Computed values

Ca2NBr [R-3m, rhombohedral] was studied in r²SCAN+rVV10, where its incompressibility equals 64 GPa.
PdPt2B2 [P63/mmc] was studied in DFT-r2SCAN, where its incompressibility equals 215 GPa.
TeO3 [R-3, rhombohedral] was studied in r²SCAN+rVV10, where its incompressibility equals 57 GPa.
B2 NdZn was studied in DFT-r2SCAN, where its incompressibility equals 57 GPa.
Within r²SCAN+rVV10, cotunnite-type SnCl2 is found to have an incompressibility of 21 GPa. As measured, it has a bulk modulus of 31 GPa (powder, high-pressure XRD equation of state).
CrN [P63/mmc] was studied in DFT-PBE, where its incompressibility equals 270 GPa. Experimentally, CrN (Pnma) has a bulk modulus of 243 GPa (zero-pressure modulus from compression).
TlSbSe2 [P21/m] was studied in r²SCAN+rVV10, where its incompressibility equals 32 GPa.
LuGaAl [P-6m2, hexagonal] was studied in DFT-r2SCAN, where its incompressibility equals 86 GPa.